Computed values

DFT (LDA) gives K2CuAuI6 in I4/mmm a volume of 34.7 Å³/atom.
rev-vdW-DF2 gives trigonal Se8 Sn1 Ta2 V1 in #156 (ε_[112̄0] = -2%, uniaxial) a volume of 22.6 Å³/atom.
hybrid DFT (HSE06) gives tetragonal Cs2 F6 Rb1 Sb1 in #87 (remark: doubtful: it includes the strain energy of another functional's geometry) an energy of formation of -2.66 eV/atom.
Stillinger-Weber (force field) predicts that trigonal Hg4 S2 Se1 Te1 in #156 has a shear modulus (Hill average) of 17.95 GPa, a Young's modulus (Hill average) of 48.52 GPa, an elastic constant C11 of 76.46 GPa, an elastic constant C12 of 43.13 GPa, an elastic constant C13 of 41.06 GPa and an elastic constant C33 of 88.05 GPa.
rev-vdW-DF2 predicts that monoclinic Mo2 Se6 Ta1 in #8 has a volume of 20.8 Å³/atom.
MS2 predicts that tetragonal Ga2 Mn1 Ni1 in #123 has a calculated band gap of 0.00 eV.
TM predicts that orthorhombic Cd2 Hg2 S3 Te1 in #47 has a density of states within about 0.2 eV of the Fermi level of 0.213 states/eV per atom.
DFT (PBEsol) predicts that tetragonal neptunium antimonide in #123 has a longitudinal speed of sound in a polycrystal of 3.251 km/s, a transverse speed of sound in a polycrystal of 1.697 km/s and an elastic Debye temperature of 195.6 K.
M08-SO predicts that ilmenite-type calcium stannate (under +2.25% shear between [11̄00] and [112̄0]) has a calculated band gap of 7.40 eV. Experiment gives unstrained CaSnO3 (R-3) a band gap of 4.4 eV (powder, optical absorption).
HSE03 predicts that trigonal As2 Se5 Sn2 in #164 (under +3% shear between [11̄00] and [0001]) has a calculated smallest direct gap of 0.528 eV.
DFT (r2SCAN) gives tetragonal Al1 La12 Zn3 in #123 a density of states within about 0.4 eV of the Fermi level of 1.198 states/eV per atom.
EAM (force field) predicts that monoclinic Ag1 Cu5 Ni2 in #12 has a volume of 12.5 Å³/atom.
SevenNet-l3i5 (machine-learned potential) gives cubic In1 Sn1 Ti6 in #200 a bulk modulus of 118 GPa.
DFT (PBEsol) gives trigonal F6 Mn2 Pb1 in #162 (with the lattice vectors of PbCo₂F₆) a net moment of 1.11 μB/atom.
DFT (r2SCAN) predicts that Al3Sc2In2N7 in I4/mmm (-0.75% biaxial strain in the (001) plane) has a volume of 10.5 Å³/atom.
r²SCAN+rVV10 gives monoclinic H7 N1 S1 Si2 in #9 a density of 1.388 g/cm³, a mean distance to the nearest neighbour of 1.376 Å, a lattice constant a of 6.171 Å, a lattice constant b of 10.51 Å, a lattice constant c of 8.382 Å and a β of the conventional cell of 105.7 °.
DFT (LDA) gives cubic Co2 Re1 Si1 in #225 (with the lattice vectors of MnCo₂Si) a density of states within about 0.2 eV of the Fermi level of 1.513 states/eV per atom, a mean Fermi velocity of 2.168 10⁵ m/s, a spin polarisation near the Fermi level of -5.90 % and a largest spin moment on one atom of 0.063 μB.
hybrid DFT (HSE06) predicts that rhombohedral Er1 Li1 S2 in #166 has a calculated band gap of 2.67 eV.
DFT (r2SCAN) gives NaNbSe2 in P-6m2 a mean electron mass of 0.54 m_e.
DFT (PBEsol) predicts that orthorhombic Ca3 N1 Sb2 Sc1 in #71 has a volume of 23.6 Å³/atom.
rVV10 predicts that triclinic C₈H₇BrO₂ in #2 (biaxially strained by -1% in the (001) plane) has a volume of 10.3 Å³/atom. As measured, unstrained C8H7BrO2 (P-1) has a volume of 10.70 Å³/atom (173 K, diffraction).
hybrid DFT (HSE06) gives NaBaLaBr6 in P3 (+1% biaxial strain in the (0001) plane, other dimensions held) (remark: doubtful) a hole mass (harmonic mean over directions) of 1.845 m_e.
r²SCAN+rVV10 predicts that C4H6I2N2Zn in Cmcm has a volume of 16.6 Å³/atom. Experiment gives it a volume of 17.37 Å³/atom (220 K, diffraction).
DFT (r2SCAN) predicts that tetragonal Cl8 F4 K3 Rb1 in #139 has a calculated smallest direct gap of 2.774 eV.
BEEF-vdW gives rhombohedral Al1 C3 Ti5 V1 in #160 a net moment of 0.01 μB/atom.
hybrid DFT (HSE06) gives BaGe5 in P6/mmm (remark: without LO-TO splitting) a top optical phonon of 202 cm-1.
SCAN+rVV10 gives gamma-titanium aluminide (ε_[001] = +1%, uniaxial) a density of states within about 0.2 eV of the Fermi level of 0.759 states/eV per atom, a mean Fermi velocity of 4.177 10⁵ m/s, an energy relative to the unstrained cell of 0.822 meV/atom and a uniaxial stress, positive in tension of 1.522 GPa.
DFT (r2SCAN) predicts that rhombohedral Al1 Mg2 O6 Ta1 in #146 has a bulk modulus of 203 GPa.
hybrid DFT (HSE06) predicts that monoclinic Ca1 Ge2 O8 Pb3 in #5 (ε_[010] = -1%, uniaxial) has a mean electron mass of 1.22 m_e.
SevenNet-0 (machine-learned potential) gives trigonal Nb6 Ta2 Ti1 in #162 a lowest optical phonon at the zone centre (negative if imaginary) of 58.83 cm⁻¹.
vdW-DF3-opt1 gives triclinic C₂H₁₈CdN₂O₁₂S₂ in #2 (at a pressure of 0.5 GPa) a calculated band gap of 4.59 eV.
DFT (r2SCAN) predicts that hexagonal Hf2 N2 Se1 in #194 (biaxially strained by +1.6% in the (0001) plane) has a calculated smallest direct gap of 2.069 eV.